Computed values

phonons alone in r2SCAN, at 300 K predicts that Hf2Te (C2/m) has a mean free path of electrons at 300 K in r2SCAN of 2.9 nm.
DFT-r2SCAN gives famatinite-type InGa₃N₄ (temperature: 300) a lattice thermal conductivity along c at 300 K by the Boltzmann equation in r2SCAN of 81.87 W/(m K). Experiment gives In0.25Ga0.75N (alloy, P63mc) a thermal conductivity of 2.8 W/(m K) (film, 608 nm, 295 K, time-domain thermoreflectance).
r2SCAN+U gives MgFeV₂O₇ (Cc, #9) a computed band gap of 1.6 eV.
DFT-r2SCAN predicts that the (10-13) facet of potassium indium tungstate (P-3m1, #164) has a surface energy of 0.4 J/m2.
phonons alone in r2SCAN, at 300 K predicts that Pd₆Zn₅ (I4/mmm, #139) (spin-orbit: if heavy) has a phonon-limited resistivity at 300 K in r2SCAN, with any correction for spin-orbit coupling of 4.20 μΩ cm and a mean free path of electrons at 300 K in r2SCAN, with any correction for spin-orbit coupling of 31.2 nm.
HSE06+D3 gives RbCuCdTe₂ (Pnma, #62) a computed band gap of 1.4 eV.
DFT-r2SCAN gives the (102) facet of Sr₂Mn₂OSe₂F₂ (I4/mmm, #139) a surface energy of 0.7 J/m2.
DFT-HSE06 gives BiZnO₃ (R3, #146) a computed least direct gap of 2.25 eV.
DFT-r2SCAN predicts that Dy₂Fe₂Te (P6₃/mmc, #194) has a volume of 22 Å³/atom.
DFT-r2SCAN gives Lu₂Y₂C₃ (I2₁3, #199) a volume of 17 Å³/atom.
DFT-r2SCAN predicts that Ni₅Be₄Si₂ (P-3m1, #164) has a formation energy of -0.5 eV/atom.
DFT-r2SCAN gives the (100) facet of CuScS₂ (Pnma, #62) a surface energy of 0.6 J/m2.
DFT-r2SCAN gives the (201) facet of KSr₃Ti₂Ta₂O₁₂ (P4/mmm, #123) a surface energy of 1.3 J/m2.
r2SCAN+U predicts that MnFe₂TiO₆ (Pna2₁, #33) has a computed Kane energy of the transition across the least direct gap of 0.01 eV, a computed height of the onset of absorption above the band gap of 0.05 eV, a birefringence at 589 nm of 0.357 and a refractive index at 589 nm of 2.90.
DFT-r2SCAN predicts that MgGa₂SiN₄ (Pmn2₁, #31) has a formation energy of -1.0 eV/atom.
r2SCAN+rVV10 predicts that Pt3Hf2SnS12 (C2/m) has a density of 6.26 g/cm³ and a cohesive energy of 4.88 eV/atom.
DFT-r2SCAN predicts that Ru₂Ir₂BeSi₂ (Pnma, #62) has a density of 12.49 g/cm³, a cohesive energy of 6.31 eV/atom and a states at Fermi level of 0.351 per eV per atom.
DFT-r2SCAN predicts that θ-dinickel silicide (P6₃/mmc, #194) has a volume of 11 Å³/atom. Experimentally, it has a volume of 10.22 Å³/atom (diffraction).
Boltzmann equation in PET-MAD, on a structure that the potential relaxed and DFT didn't predicts that HfWRe₂N₆ (Amm2, #38) (temperature: 300) has a share of the lattice thermal conductivity that is tunnelling between modes at 300 K by the Boltzmann equation in a learned potential of 0.49 %, a share of the heat-carrying phonons' scattering that is by four-phonon collisions at 300 K by the Boltzmann equation in a learned potential of 2.4 %, a free path beyond which half of the heat is carried at 300 K by the Boltzmann equation in a learned potential of 88.0 nm, a lattice thermal conductivity along a at 300 K by the Boltzmann equation in a learned potential of 21.29 W/(m K), a lattice thermal conductivity along b at 300 K by the Boltzmann equation in a learned potential of 39.62 W/(m K) and a lattice thermal conductivity along c at 300 K by the Boltzmann equation in a learned potential of 39.30 W/(m K).
Boltzmann equation in PET-MAD, on a structure that the potential relaxed and DFT didn't predicts that SrHf₃Pt₃CuSn₃Sb (R3m, #160) (temperature: 300) has a share of the lattice thermal conductivity that is tunnelling between modes at 300 K by the Boltzmann equation in a learned potential of 2.08 %, a share of the heat-carrying phonons' scattering that is by four-phonon collisions at 300 K by the Boltzmann equation in a learned potential of 4.5 %, a free path beyond which half of the heat is carried at 300 K by the Boltzmann equation in a learned potential of 28.2 nm, a lattice thermal conductivity along a at 300 K by the Boltzmann equation in a learned potential of 6.06 W/(m K), a lattice thermal conductivity along b at 300 K by the Boltzmann equation in a learned potential of 6.06 W/(m K) and a lattice thermal conductivity along c at 300 K by the Boltzmann equation in a learned potential of 1.74 W/(m K).
DFT-r2SCAN gives ScTi₄N₅ (Immm, #71) a resistivity at 300 K of a square wire 8 nm wide in r2SCAN, with any correction for spin-orbit coupling of 26.3 μΩ cm, a Drude lifetime of the electrons at 300 K in r2SCAN, with any correction for spin-orbit coupling of 5.5 fs, a phonon-limited resistivity at 77 K by Ziman's formula in r2SCAN, with any correction for spin-orbit coupling of 1.96 μΩ cm, a plasma energy in r2SCAN, with any correction for spin-orbit coupling of 6.08 eV, a rise of the phonon-limited resistivity with temperature at 300 K in r2SCAN, with any correction for spin-orbit coupling of 0.434 % per K and a ratio of the highest to the lowest resistivity by direction in r2SCAN, with any correction for spin-orbit coupling of 1.34.
full matrix elements in PBEsol, on HSE06's bands predicts that CuAlTeSe (P222₁, #17) (carriers: electrons) has an electron mobility from full matrix elements of 1100 cm²/(V s).
DFT-r2SCAN gives Nb₃Be₂Ga₂Si₂ (Immm, #71) a magnetic moment of 0.0 μB/atom.
HSE06, of the electrons alone, at long wavelengths predicts that NaLuO2 (R-3m) has a birefringence of 0.183 and a refractive index of 1.800.
Boltzmann equation in r2SCAN+U predicts that Ba2CuTaO6 (Fm-3m) (temperature: 300) has a mean width of the phonons, as a share of their frequency, at 300 K by the Boltzmann equation in r2SCAN+U of 1.80 % and a share of the lattice thermal conductivity that is tunnelling between modes at 300 K by the Boltzmann equation in r2SCAN+U of 4.00 %.
strained cells' levels (r2SCAN, without spin-orbit coupling) predicts that ZnSb₂ (P4₁2₁2, #92) (temperature: 600, bands: hse06, carriers: electrons, doping: 19) has an electrons' deformation potential of 1.6 eV.
DFT-r2SCAN gives K2GaAlSn4 (Cc) a formation energy of -0.2 eV/atom.
phonons at Γ and the response to a field (r2SCAN) predicts that BaLa₂ZnS₅ (I4/mcm, #140) has a static permittivity, as AMSET was given it of 21.0 and a polar phonon's effective energy of 31 meV.
r2SCAN with independent particles and G0W0's gap, where absorption reaches 1 per μm gives Ti₃O₃N₂ (Cmcm, #63) (remark: by direct transitions alone, 0.14 eV above the indirect gap) a photon energy at which absorption reaches 1 per μm of 2.97 eV.
DFT-r2SCAN predicts that Ca₂Cu₉Au (Cmmm, #65) has a phonon-limited resistivity at 300 K along the best direction in r2SCAN of 4.85 μΩ cm, a ratio of the highest to the lowest resistivity by direction in r2SCAN of 1.99, a phonon-limited resistivity at 77 K by Ziman's formula in r2SCAN of 1.21 μΩ cm, a rise of the phonon-limited resistivity with temperature at 300 K in r2SCAN of 0.356 % per K, a Drude lifetime of the electrons at 300 K in r2SCAN of 18.7 fs and a plasma energy in r2SCAN of 6.13 eV.
Slack's formula on r2SCAN's elastic constants predicts that cristobalite-type boron arsenate has a lattice thermal conductivity at 300 K by Slack's formula of 18.3 W/(m K).
DFT-r2SCAN gives CdMo₃Se₄ (P-1, #2) a computed least direct gap of 0.39 eV.